Computed values

Se at the As position (site 1 of 2) in Al₃P₂As (space group #1) (1/4 substitution) was studied in PBE+D3(BJ) (remark: doubtful: it includes the strain energy of another functional's geometry), where its substitution energy E_sub equals 0.23 eV. The (010) face of TiIrSi (space group #62) (5.8 Å thick film) was studied in DFT-LDA, where its average DOS within approximately ±0.2 eV of the Fermi level equals 0.816 states/eV per atom. TiGeSi (space group #43) was studied in RPBE, where its average DOS within approximately ±0.2 eV of the Fermi level equals 0.360 states/eV per atom. Within GGA-PBE, ZrAsPS6 (space group Pm) is found to have an E_f of -0.57 eV per atom. Within HSE, CdZnTe2 (space group R3m) is found to have a calculated widest band gap in the vicinity of the Fermi level of 1.448 eV and a calculated electronic gap between occupied and empty levels of 1.448 eV. Ge₃Si₃N₈ (space group #166) was studied in revPBE, where its atomic volume equals 9.4 Å³/atom. Within GGA-PBEsol, the (11-20) surface of ferroelectric LiTaO3 (space group R3c) (10.4 Å film) (remark: doubtful: it includes the strain energy of another functional's geometry) is found to have a specific surface energy of 1.33 J m⁻². Neutral antisite Sn on the Si sublattice (site 4 of 4) in SnSi₄Ge₅ (space group #8) (calculated in a cell of 30 atoms) was studied in r²SCAN, where its average outward relaxation of the first-neighbor shell around the defect equals 0.173 Å and its maximum atomic displacement in the host lattice equals 0.178 Å. The (112̄0) face of In₂PSb (space group #156) (13.3 Å thick film) was studied in GGA-PBE, where its calculated VBM–CBM gap equals 0.48 eV. Within r²SCAN+D3(BJ), the (110) face of Sr₂HfSiO₆ (space group #225) (5.5 Å thick film) is found to have an E_vac − E_VBM of 4.86 eV. Within GGA-PBE, CaIrO3 (space group Cmcm) is found to have a unit cell dimension a of 3.216 Å, a b-axis lattice constant of 9.864 Å, a c of 7.361 Å, a crystallographic density Dx of 7.973 g/cc, a nearest-neighbor distance averaged over all atoms of 2.090 Å and a mean interatomic distance between oxygen and its 2 nearest neighbouring atoms of 2.039 Å. In experiments on it, a = 3.135, b = 9.877, c = 7.296 Å (100 K, diffraction, on the paper's own axes). Within PBE0@PBE, a sheet of 2H-stannic sulfide (space group #164) (2 monolayers) is found to have a conduction band minimum below the vacuum level of 4.64 eV. In experiments on SnS2 (P-3m1), the electron affinity is 4.2 eV. The (110) face of diamond (carbon) (5.1 Å film with H-terminated surfaces) was studied in rSCAN, where its conduction band minimum below the vacuum level equals 0.88 eV. AgAuIn₂N₂I₂ (space group #5) was studied in HSE (remark: doubtful: it includes the strain energy of another functional's geometry), where its mixing enthalpy with respect to I212121 AgInNI and I212121 AuInNI equals -7.756 meV/atom. Within HSE, the (101̄0) face of hexagonal trilithium phosphide (space group #194) (7.3 Å thick film) is found to have a conduction band minimum below the vacuum level of 3.05 eV. Within revPBE, Sr₂SbVO₆ (space group #6) is found to have an E_f of -2.30 eV per atom. PtSeS (space group #156) was studied in r²SCAN+D3(BJ), where its unit cell dimension a equals 3.635 Å and its c equals 15.59 Å. strontium titanium trioxide (space group #38) was studied in rigid-ion Morse (force field) (remark: doubtful), where its atomic volume equals 12.1 Å³/atom. When SrTiO3 (Pm-3m) is measured, the volume is 11.91 Å³/atom (diffraction). YScAl₄N₆ (space group #6) was studied in mBJ, where its average electron effective mass equals 0.63 mₑ. NiPdPt₄Ge₃ (space group #6) was studied in GGA-PBE, where its mean interatomic distance between palladium and its 11 nearest neighbouring atoms equals 2.825 Å and its mean interatomic distance between nickel and its 11 nearest neighbouring atoms equals 2.791 Å. body-centered cubic columbium was studied in LDA (VWN), where its average DOS within approximately ±0.2 eV of the Fermi level equals 1.471 states/eV per atom and its Fermi-surface average of vF equals 5.764 10⁵ m/s. Within DFT-LDA, As at the Te position in a sheet of Sc₄SSe₃Te₂ (1/4 substitution) (remark: doubtful) is found to have a net magnetic moment of the simulation cell (spin only) of 0.002 μ_B and a largest local spin magnetic moment μ_spin of 0.000 μ_B. A (001) film of Pt₂Ni₃Cu (~12 Å slab cut parallel to {101} of the tetragonal parent structure, with Co occupying the outermost Ni sites) was studied in GGA-PBE, where its magnetic moment per atom equals 0.56 μB per atom. Y substituting for Sr in SrPd2Ge2 (space group I4/mmm) (1 in 5) was studied in r²SCAN, where its average DOS within approximately ±0.4 eV of the Fermi level equals 0.517 states/eV per atom. Within DFT-LDA, a sheet of 1T-titanium(IV) selenide (2 monolayers) is found to have an average DOS within approximately ±0.2 eV of the Fermi level of 0.299 states/eV per atom. Within r²SCAN, theta-CuGa₂ (space group #123) is found to have an average DOS within approximately ±0.4 eV of the Fermi level of 0.235 states/eV per atom. Sr₃MgSe₄ (space group #221) was studied in GGA-PBEsol, where its harmonic mean of the directional hole effective masses equals 0.304 mₑ, its Hill shear modulus equals 30.00 GPa, its E_VRH equals 74.48 GPa, its maximum phonon frequency at Γ (simulation cell) equals 174.7 cm^-1, its Hill-averaged Poisson ratio equals 0.241 and its longitudinal wave velocity of the polycrystalline aggregate equals 4.430 km/s. A neutral As-on-Ga antisite (site 3 of 3) in GaAlAs2 (space group P1) (24-atom cell, from the pure elements) was studied in r²SCAN (remark: doubtful: it includes the strain energy of another functional's geometry), where its formation energy E_f equals 2.49 eV. Zn at the Ga position (site 1 of 3) in Ga₃Sn (space group #8) (1/24 substitution) was studied in revPBE, where its average DOS within approximately ±0.4 eV of the Fermi level equals 0.276 states/eV per atom. The (112̄0) face of caesium nickel chloride (space group #194) (7.1 Å thick film) was studied in GGA-PBEsol, where its conduction band minimum below the vacuum level equals 4.31 eV. Within GGA-PBE, the (110) face of B2 iron rhodium (10.6 Å thick film) (remark: doubtful) is found to have an average DOS within approximately ±0.2 eV of the Fermi level of 0.821 states/eV per atom. Within r²SCAN, Hf at the Zr position in zirconium(III) nitride (space group #194) (25% Hf-doped) (remark: doubtful) is found to have a volumetric strain based on volume per atom of -1.178 %.